Computed values

Calculations on 1T-vanadium ditelluride ((0001) plane strained biaxially by -1.5%) with rev-vdW-DF2 yield an average volume per atom of 25 A^3/atom. In the lab, unstrained VTe2 (C2/m) shows a volume of 24.47 Å³/atom (diffraction).

Calculations on Fe2Co5 [Immm, #71] with PBEsol yield an average volume per atom of 11 A^3/atom.

With PET-OMat-S (machine-learned potential), we obtain for Mn2Fe3Ni2 [I4mm] an average volume per atom of 11 A^3/atom.

Calculations on CrPt2Al4 [R-3m, #166] with r2SCAN yield an average volume per atom of 15 A^3/atom.

With HSE06, we obtain for Pd10AlGaAs2 [I4/mmm, #139] an average volume per atom of 15 A^3/atom.

With PET-OMat-S (machine-learned potential), we obtain for HfSc3Zn2Al6 [R3m] an average volume per atom of 18 A^3/atom.

Calculations on Zn2Cd2SSeTe2 [Amm2] (-2.4% biaxial strain in the (001) plane) with MACE-MPA-0+D3(BJ) (machine-learned potential) yield an average volume per atom of 27 A^3/atom.

With LDA, we obtain for BaMg4GeSi2 [P4/mmm, #123] an average volume per atom of 22 A^3/atom.

Calculations on Rb3AgNa2Li2Te4 [Fmm2] with r2SCAN yield an average volume per atom of 34 A^3/atom.

Calculations on In3GaTe4 [P3m1, #156] with r2SCAN+D3(BJ) yield an average volume per atom of 35 A^3/atom.

Calculations on Zn5Al2 [I4/mmm, #139] (2.5 GPa) with PBEsol yield an average volume per atom of 15 A^3/atom.

Calculations on Fr3YLu2S6 [C2/m, #12] (4 GPa) with HSE06 yield an average volume per atom of 27 A^3/atom.